DFT results

Task: estimate the HSE06 result for CeBr3 (space group P63/m).
Answer: theoretical VBM–CBM gap 3.72 eV
In experiments on CeBr3 (P63/m), the optical gap is 3.6 eV (film, lowest absorption peak).

Q: What does HSE06 give for Ta2AgNaN4 (space group P1) (pressure: 2 GPa)?
A: The theoretical VBM–CBM gap is 2.58 eV.